Simulation summary

| Crystal | Symmetry | Case | measured | Method | Remark | Result |
|---|---|---|---|---|---|---|
| Al5As3In2Sb4 | R3m | under 2 GPa pressure | - | hybrid DFT (HSE06) | without LO-TO splitting | top optical phonon 384 cm⁻¹ |
| BeSe2 | Pa-3 | - | - | ωB97X | - | volume 17.9 Å³ per atom |
| NbTiGe | P-62m | - | - | MACE-MPA-0 (machine-learned potential) | without LO-TO splitting | top optical phonon 314 cm⁻¹ |
| Zn2Y | P6/mmm | - | Zn2Y (Imma): formation enthalpy -143.8 kJ/mol (powder, 298 K, zinc vapour pressure by dew point) | DFT (LDA) | - | energy of formation -0.42 eV per atom |
| AgAlHg2O4 | I-42m | - | - | DFT (LDA) | - | volume 14.2 Å³ per atom |
| AsN6PZn4 | Cm | - | - | r²SCAN+D4 | - | volume 10.8 Å³ per atom |
| Cu2S2SiTe | Imm2 | - | - | DFT (r2SCAN) | - | lattice constant a 3.885 Å; lattice constant b 11.23 Å; lattice constant c 5.530 Å; density 4.772 g/cm³; mean distance to the nearest neighbour 2.257 Å; shortest distance from S to its first shell of neighbours 2.128 Å |
| Ge4SSe4Sn | R3m | - | - | HISS | doubtful: it relaxed to a cell whose proportions differ from the given one's by over 8% | volume 24.4 Å³ per atom |
| Na4Cd2S2TeSe | Cm | - | - | rSCAN | - | hole mass (harmonic mean over directions) 0.569 m_e |
| stannite CuZn2InS4 | I-42m | +2.4% uniaxial strain along [110] | - | PBEsol+D3(BJ) | - | lowest optical phonon at the zone centre (negative if imaginary) 65.28 cm⁻¹ |
| CuAgAl2Se2Te2 | P1 | - | - | PET-OMAD-S (machine-learned potential) | - | volume 25.4 Å³ per atom |
| ZnAsP | I212121 | - | - | DFT (r2SCAN) | - | volume 20.0 Å³ per atom |
| PbSnTe4Zn2 | C2/m | - | - | DFT-PBEsol | - | volume 27.0 Å³ per atom |
| NaLi3Be2S4 | Cm | at 8 GPa | - | LMBJ | - | calculated band gap 5.32 eV |
| O3TiZr5 | P31m | - | - | SCAN | - | density of states within about 0.4 eV of the Fermi level 0.337 states/eV per atom |
| hcp Pb | P63/mmc | - | a = 3.48, c = 5.59 Å (diffraction); Pb (fcc, Fm-3m): density 11.4 g/cm³ (298 K) | DFT (r2SCAN) | - | lattice constant a 3.510 Å; lattice constant c 5.802 Å; density 11.11 g/cm³; mean distance to the nearest neighbour 3.510 Å |
| MgP2 | Pna21 | - | - | DFT (r2SCAN) | - | density 2.067 g/cm³; mean distance to the nearest neighbour 2.296 Å; lattice constant b 5.370 Å; lattice constant c 5.242 Å; mean distance from the Mg site to its 4 nearest neighbours 2.570 Å |
| Cu3Hg2S5 | R3m | - | - | hybrid DFT (HSE06) | - | calculated band gap 0.00 eV |
| GaGeK | P63/mmc | - | - | SevenNet-0+D3(BJ) (machine-learned potential) | without LO-TO splitting | top optical phonon 201 cm⁻¹ |
| NaAgCdGeO4 | I-4 | - | - | DFT-PBEsol | - | bulk modulus 86 GPa |
| CaRh2GaSi | I4mm | at 5 GPa | - | PBEsol+DMFT | - | largest lasting moment of a d shell in the paramagnet 0.000 μB; largest instantaneous moment of a d shell 1.130 μB; mass enhancement of the quasiparticles 1.039 |
| Nb6WZn | I4/mmm | - | - | DFT-PBEsol | - | resistivity at 300 K 44.6 μΩ cm |
| tellurium dioxide | Fdd2 | - | TeO2 (P41212): volume 14.66 Å³/atom (diffraction) | PET-MAD-S 1.6 (machine-learned potential) | - | volume 15.9 Å³ per atom |
| calcium peroxide | C2/c | - | - | DFT-PBEsol | - | shear modulus (Hill average) 46.77 GPa; Young's modulus (Hill average) 121.1 GPa; highest zone-centre vibration of the computed cell 886.2 cm⁻¹; Poisson's ratio (Hill average) 0.295; longitudinal speed of sound in a polycrystal 7.088 km/s; transverse speed of sound in a polycrystal 3.822 km/s |
| AlMoNi | P-6m2 | - | - | hybrid DFT (HSE06) | doubtful | lowest optical phonon at the zone centre (negative if imaginary) 89.14 cm⁻¹ |
| BaMnO6W | P312 | under uniaxial strain of +2% in the [11-20] direction, other dimensions fixed | - | PBEsol+U | - | largest spin moment on one atom 3.138 μB |
| Mg6NTl2 | Fm-3m | - | - | DFT-PBEsol | - | lowest optical phonon at the zone centre (negative if imaginary) 62.55 cm⁻¹ |
| HfMgPt2 | Fm-3m | - | - | DFT-PBEsol | without LO-TO splitting | top optical phonon 276 cm⁻¹ |
| Hg4O2STe | Cm | - | - | DFT (r2SCAN) | - | density 9.191 g/cm³; mean distance to the nearest neighbour 2.312 Å; lattice constant a 13.56 Å; lattice constant b 3.887 Å; lattice constant c 6.878 Å; mean distance from S to its 4 nearest neighbours 2.637 Å |
| BaEu4Cd | P4/mmm | - | - | hybrid DFT (HSE06) | doubtful: it relaxed to a cell whose proportions differ from the given one's by over 8% | lowest optical phonon at the zone centre (negative if imaginary) 27.11 cm⁻¹ |
| magnesium antimonide | P-3m1 | +1.5% uniaxial strain parallel to [0001] | - | DFT (LDA) | - | energy relative to the unstrained cell 1.264 meV/atom; uniaxial stress, positive in tension 1.058 GPa |
| PdTiZr | P4/nmm | biaxially strained by +1.6% in the (001) plane, cell otherwise fixed | - | MACE-MPA-0 (machine-learned potential) | - | lowest optical phonon at the zone centre (negative if imaginary) 73.29 cm⁻¹ |